First-principles data

DFT-PBE predicts that Dy₁₂Mn₆Al [Im-3] has a volume per atom of 23.9 Å³ per atom.

SevenNet-l3i5 (machine-learned potential) predicts that TaSi₃C₂Ge₂ [Pm] has a volume per atom of 15.7 Å³ per atom.

PET-OMAD-S (machine-learned potential) predicts that Ti₃Mo₃C₄Si₂ [P3m1] (+0.8% isotropic strain within the (0001) plane) has a volume per atom of 11.8 Å³ per atom.

r2SCAN+D3(BJ) predicts that SnSSe [C2/m] has a volume per atom of 24.8 Å³ per atom.

SevenNet-0 (machine-learned potential) predicts that A15 trichromium silicide has a volume per atom of 11.5 Å³ per atom. As measured, it has a volume of 11.81 Å³/atom (diffraction).

PET-OMat-S (machine-learned potential) predicts that GaNbCGe [P3m1] has a volume per atom of 16.5 Å³ per atom.

DFT (LDA) predicts that platinum has a volume per atom of 14.7 Å³ per atom. In the lab, Pt (Fm-3m) shows a volume of 15.08 Å³/atom (diffraction).

PET-MAD-S 1.6 (machine-learned potential) gives Ta₃NbNi₈ [P3m1] a volume per atom of 12.6 Å³ per atom.

optB88-vdW predicts that WIrO₄ [Cmmm] (-1.6% axial strain in the [010] direction) has a volume per atom of 11.2 Å³ per atom.

PBE+U gives AgCoMnO₄ [Pnma] a volume per atom of 12.0 Å³ per atom.

PET-OMat-S (machine-learned potential) predicts that MgHgZn₂Te₄ [P-4m2] (-2.25% axial strain in the [100] direction) has a volume per atom of 32.2 Å³ per atom.

DFT (LDA) predicts that MgZn₅Se₆ [P3m1] has a volume per atom of 22.3 Å³ per atom.

DFT-r2SCAN gives titanium dioxide-II [Pbcn] (-1.5% axial strain in the [001] direction) a volume per atom of 10.2 Å³ per atom. As measured, unstrained TiO2 (P42/mnm) has a volume of 10.41 Å³/atom (diffraction).

DFT-PBEsol gives CdFeSe₂ [Cm] a volume per atom of 24.2 Å³ per atom.

PBE+D3(BJ) predicts that trigonal Te [P3221] (at 1 GPa) has a volume per atom of 31.1 Å³ per atom. In the lab, Te (P3121) at ambient pressure shows a volume of 33.94 Å³/atom (diffraction).

DFT-PBEsol gives InAlN₂ [P3m1] a volume per atom of 12.9 Å³ per atom.